Computed values

crystal, symmetry, system, theory, remark, result, experiment
InIrO4, "P21/c, #14", "(001) surface plane, 10.5 Å thin film", TASK, -, calculated band-gap energy 0.0 eV, -
cubic O2Zn, -, "substitutional Mg impurity at the Zn site (MgZn), doped with 12.5% magnesium", HSE06, -, calculated widest gap in the density of states around E_F 4.661 eV; calculated E_gap (HOMO-LUMO) 4.661 eV, "O2Zn (Pa-3): band gap 4.6 eV (nanostructure, optical absorption)"
LaSc3Al8, P3m1, "Nb substituting for Sc (next to 12 Al, 1 La and 3 Sc), 1 in 9", MACE-MPA-0 (machine-learned potential), -, substitutional energy 0.9 eV, -
Ga2PSb, "C2/m, #12", "(010) surface plane, 7.3 Å thin film", r²SCAN, -, work function 4.7 eV, -
Al4Ir2LaPd, "R-3m, #166", "(10-10) surface plane, 6.1 Å thin film", BLYP, doubtful: it includes the strain energy of another functional's geometry, surface energy per unit area 1.1 J m⁻², -
B2La3N4, "Immm, #71", "(100) surface plane, 7.2 Å thin film", N12, -, average DOS within approximately ±0.2 eV of the Fermi level 0.366 states/eV per atom, -
Ba4In2O, I41/amd, -, PBEsol, -, wavenumber of the lowest-lying optical phonon at the Brillouin zone centre (negative if imaginary) 30.08 cm-1, -
tetragonal HfO3Sr, "I4/mcm, #140", "substitutional Lu impurity at the Hf site (LuHf), site fraction 1/6", N12, -, net μ_spin per cell 1.001 Bohr magnetons; highest spin magnetic moment among all atomic sites 0.185 Bohr magnetons, -
AuGa5Ti6, "Immm, #71", "(001) surface plane, 5.9 Å thin film", HSE06, -, work function 4.0 eV, -
BaNiSi, P4/nmm, "(100) surface, 8.0 Å film", r²SCAN, -, average DOS within approximately ±0.2 eV of the Fermi level 0.699 states/eV per atom, -
AgAl6Cu3, "P3m1, #156", -, MS-B86bl, -, average DOS within approximately ±0.4 eV of the Fermi level 0.267 states/eV per atom, -
AlInNi2Pd2Ti2, "P-4m2, #115", "substitutional Fe impurity at the Pd site (FePd), site fraction 1/8", MACE-MPA-0 (machine-learned potential), -, substitutional energy 0.7 eV, -
BaCo2N2, -, "(101)-oriented film, thickness ≈ 8 Å, indices referred to the ordered cell, Zn substituted for the outermost Co", BEEF-vdW, -, work function 3.7 eV, -
LiLuF4, I41/a, "(101) surface, 9.2 Å film", LDA, -, conduction band minimum below the vacuum level 2.2 eV, -
In2RhY6, "P-62m, #189", "neutral Xe at an interstitial site (Xe_{i}), 27 atoms per supercell", v2-sregTM, -, average DOS within approximately ±0.4 eV of the Fermi level 1.063 states/eV per atom, -
Ca2O8Sn3, "C2/m, #12", "substitutional Ga impurity at the Sn site (GaSn) (site 1 of 2), site fraction 1/6", r2SCAN+rVV10, doubtful: it includes the strain energy of another functional's geometry, substitutional energy 1.9 eV, -
Ca3InNa3P4, "P63mc, #186", "neutral Ca-on-Na antisite defect (CaNa), 44 atoms per supercell", optB88-vdW, -, calculated widest gap in the density of states around E_F 0.895 eV; calculated E_gap (HOMO-LUMO) 0.000 eV, -
MoCrC2, P-3m1, "Ni substituting for Cr (site 1 of 2), 1 in 8", MS-PBEl, doubtful: it includes the strain energy of another functional's geometry, substitutional energy 1.8 eV, -
CoSe2Zr6, "P31m, #157", "neutral H at an interstitial site (H_{i}), 27 atoms per supercell", HSE06, -, average DOS within approximately ±0.4 eV of the Fermi level 0.458 states/eV per atom, -
Cu2HgIn2S5, "Cm, #8", "(010) surface plane, 3.9 Å thin film", HSE06, -, calculated min. direct gap 1.852 eV, -
Al2Te4Zn, "I-4, #82", "substitutional Hg impurity at the Zn site (HgZn), site fraction 1/5", DD-PBE0, -, calculated widest gap in the density of states around E_F 2.241 eV; calculated E_gap (HOMO-LUMO) 2.241 eV, -
A15 Mo3Sn, Pm-3n, "Cr substituting for Mo, 1 in 24", PBEsol, -, average DOS within approximately ±0.4 eV of the Fermi level 0.599 states/eV per atom, -
pyrite-type PdSe2, -, "substitutional vanadium impurity at the Pd site, site fraction 1/8", rev-vdW-DF2, doubtful: it includes the strain energy of another functional's geometry, substitutional energy -0.9 eV, -
PS4Sb, "C2221, #20", "substitutional Si impurity at the Sb site (SiSb), site fraction 1/8", vdW-DF3-opt1, -, calculated widest gap in the density of states around E_F 1.428 eV; calculated E_gap (HOMO-LUMO) 0.000 eV, -